DFT results

## Cl8O7 (space group P1)
r2SCAN+D4 results
volume: 20.2 Å³/atom

## AlCl6Mo (space group P-31m)
r2SCAN+rVV10 results
largest atomic moment: 1.92 μB
magnetisation: 0.00 T
lead of parallel spins over the best other order: -163 meV per magnetic atom

## Br2MoS2V (space group Imm2)
r2SCAN+D4 results
magnetic moment: 0.17 μB/atom

## Sb2SnTe4 (space group R-3m)
vdW-DF3-opt2 results
volume: 32.3 Å³/atom
observed: volume = 31.94 Å³/atom (diffraction)